First-principles data

Compound, Symmetry, Theory, Longitudinal speed of sound [km/s], Transverse speed of sound [km/s], Debye temperature [K], measured
V2AlC MAX phase, "P63/mmc, no. 194", SCAN, 8.64, 5.25, 758, "longitudinal speed of sound 7.989 km/s (polycrystal, ultrasonic speeds of sound), transverse speed of sound 4.913 km/s (polycrystal, ultrasonic speeds of sound), Debye temperature 658 K (polycrystal, calorimetric, low-temperature heat capacity)"
rock-salt TiN, "Fm-3m, no. 225", r2SCAN+D4, 10.3, 6.16, 960, "longitudinal speed of sound 9.4 km/s (Brillouin scattering), transverse speed of sound 5.72 km/s (Brillouin scattering), Debye temperature 636 K (B1, calorimetric, computed per mole of metal atoms, not per mole of all atoms, low-temperature specific heat)"
zinc-blende ZnS, F-43m, vdW-DF2, 5.15, 2.84, 334, "longitudinal speed of sound 5.4 km/s (from the elastic moduli and density), transverse speed of sound 2.776 km/s (295 K, Voigt-Reuss-Hill average of measured elastic constants), Debye temperature 315 K (zincblende)"
cubic YbIn3, "Pm-3m, no. 221", SCAN, 3.38, 1.95, 224, -
tetragonal TlSe, -, vdW-DF3-opt2, 2.33, 1.28, 138, Debye temperature 180 K (tetragonal)
bcc Ba, -, MS2, 2.12, 1.27, 101, "longitudinal speed of sound 2080 m/s, or 2.08 km/s (bcc, 293 K), transverse speed of sound 1160 m/s, or 1.16 km/s (295 K), Debye temperature 110 K (low temperature)"
hexagonal close-packed Ru, -, optB88-vdW, 6.83, 3.97, 546, "longitudinal speed of sound 6.53 km/s, transverse speed of sound 3.74 km/s (hcp), Debye temperature 580 K (A3)"
cubic La3Te4, "I-43d, no. 220", AM05, 3.63, 1.98, 209, "Debye temperature 205 K (calorimetric, low-temperature heat capacity)"
AlB2-type CrB2, -, vdW-DF3-opt2, 9.89, 6.00, 998, "Debye temperature 690 K (calorimetric, corrected for antiferromagnetic magnon contribution, low-temperature heat capacity)"
cubic LaV2Al20, "Fd-3m, no. 227", optB88-vdW, 6.94, 4.12, 529, "Debye temperature 430 K (CeCr2Al20-type cubic, powder, calorimetric, heat capacity)"
chalcopyrite ZnSnAs2, -, revPBE, 4.15, 2.40, 262, "transverse speed of sound 2.49 km/s, Debye temperature 266.4 K (calorimetric, extrapolated to 0 K, heat capacity)"
zincite (ZnO), -, r2SCAN+rVV10, 6.00, 2.64, 390, "longitudinal speed of sound 6.4 km/s (300 K), transverse speed of sound 2.95 km/s (zincite), Debye temperature 416 K"
diamond cubic Si, Fd-3m, MS2, 9.18, 5.53, 667, "longitudinal speed of sound 8433 m/s, or 8.433 km/s (diamond structure), transverse speed of sound 5.845 km/s (diamond, 298 K), Debye temperature 630 K (approximate, rounded value)"
cubic Pt, "Fm-3m, no. 225", optB86b-vdW, 4.02, 1.63, 220, "longitudinal speed of sound 4080 m/s (fcc, 293 K), transverse speed of sound 1730 m/s (293 K), Debye temperature 234 K (0 K)"
α-Zn3P2, -, BEEF-vdW, 4.69, 2.68, 329, "longitudinal speed of sound 5181 m/s, or 5.181 km/s (polycrystal, ultrasonic), transverse speed of sound 2501 m/s (polycrystal, ultrasonic), Debye temperature 320 K (tetragonal)"
cubic V, "Im-3m, no. 229", optB86b-vdW, 5.96, 2.10, 289, "longitudinal speed of sound 6000 m/s (bcc), transverse speed of sound 2.785 km/s (polycrystal, ultrasonic), Debye temperature 390 K (bcc, mean value)"
hcp Co, P63/mmc, DFT (LDA), 6.81, 3.70, 569, "longitudinal speed of sound 5798 m/s (hcp, polycrystal), transverse speed of sound 3037 m/s (hcp, polycrystal), Debye temperature 385 K (hexagonal, mean value)"
gamma-Si3N4, Fd-3m, r2SCAN+D4, 13.1, 8.27, 1330, "longitudinal speed of sound 12.55 km/s (cubic spinel (gamma), ceramic, Brillouin scattering), transverse speed of sound 7.84 km/s (cubic spinel (gamma), ceramic, Brillouin scattering); Si3N4 (phase not stated): Debye temperature 1248 K"
PdIn, Pm-3m, revPBE+D3, 4.20, 1.90, 241, -
chalcopyrite CuInSe2, "I-42d, no. 122", revPBE, 3.78, 1.99, 220, "longitudinal speed of sound 4.143 km/s (polycrystal, 295 K, ultrasonic pulse-echo), transverse speed of sound 2.1 km/s (diamond-like, literature experiment), Debye temperature 222 K"
Os, P63/mmc, DFT-PBEsol, 5.97, 3.53, 484, "longitudinal speed of sound 5750 m/s (polycrystal, 293 K), transverse speed of sound 3340 m/s (hcp), Debye temperature 500 K (compiled low-temperature limit)"
spinel CdCr2Se4, Fd-3m, rVV10, 4.27, 2.09, 243, "Debye temperature 237 K (polycrystal, calorimetric, low-temperature heat capacity)"
rutile MnF2, P42/mnm, BEEF-vdW, 5.62, 2.73, 370, "longitudinal speed of sound 5.71 km/s (rutile, polycrystal), transverse speed of sound 2.802 km/s (rutile, 298 K, isotropic Hill average from single-crystal elastic constants, ultrasonic pulse), Debye temperature 392.4 K (rutile, 293 K, from elastic constants, Hill average of single-crystal constants, pulse ultrasonic)"
antifluorite Mg2Ge, -, revTPSS, 6.03, 3.80, 447, Debye temperature 363 K (300 K)